DFT results

tetragonal YOF in P4/nmm, (100) surface, 3.8 Å film by DFT (PBEsol) => electron affinity χ 1.47 eV
bismuth selenide iodide(010) slab in Pnma, 6.3 Å film by DFT-LDA => electron affinity χ 4.45 eV [experimental value: BiSeI (Pnma): electron affinity = 4.1 eV (film, UPS ionisation energy minus the measured optical gap)]
AlBN$_2$(010) slab in Pmc2$_1$, 10.0 Å film by TPSS => electron affinity χ 3.04 eV
3R-molybdenum(IV) sulfide, ultrathin sheet, 5 layers by DFT-LDA (remark: doubtful) => electron affinity χ 4.63 eV [experimental value: MoS2 (P63/mmc): electron affinity = 4 eV]
GeSi$_5$(010) slab in Imm2, 5.8 Å film, hydrogen-capped by DFT (PBEsol) => electron affinity χ 3.33 eV
corundum-type In2O3 in R-3c, (0001) surface, 4.9 Å film by HSE06@PBE => electron affinity χ 4.08 eV [experimental value: In2O3 (Ia-3): electron affinity = 4.5 eV]
PtSnSe$_3$S, ultrathin sheet by r2SCAN meta-GGA (remark: doubtful) => electron affinity χ 4.69 eV
w-boron nitride(10$\bar{1}$0) slab in P6$_3$mc, 6.6 Å film by PBE0@PBE => electron affinity χ 0.73 eV [experimental value: BN (cubic, F-43m): electron affinity = -0.3 eV]
InTe, sheet by HSE06@PBE => electron affinity χ 3.47 eV
GaTe, sheet by DFT (PBEsol) => electron affinity χ 3.82 eV
aluminium nitride(110) slab in F$\bar{4}$3m, 7.8 Å film by LAK => electron affinity χ 2.80 eV [experimental value: AlN (P63mc): electron affinity = 1.9 eV]
scotlandite (lead(II) sulfite), (010) surface, 5.3 Å film by DFT (PBEsol) => electron affinity χ 2.94 eV
chalcopyrite ZnGeP2 in I-42d, (110) surface, 7.8 Å film by DFT (PBEsol) => electron affinity χ 4.67 eV [experimental value: ZnGeP2 (I-42d): electron affinity = 3.58 eV]
rutile SnO2 in P42/mnm, (001) surface, 6.4 Å film by WC => electron affinity χ 6.30 eV [experimental value: SnO2 (P42/mnm): electron affinity = 4.5 eV]
GeO, sheet by BLYP => electron affinity χ 2.60 eV
SnZnCTe(11$\bar{2}$0) slab in R3m, 3.8 Å film by WC => electron affinity χ 3.82 eV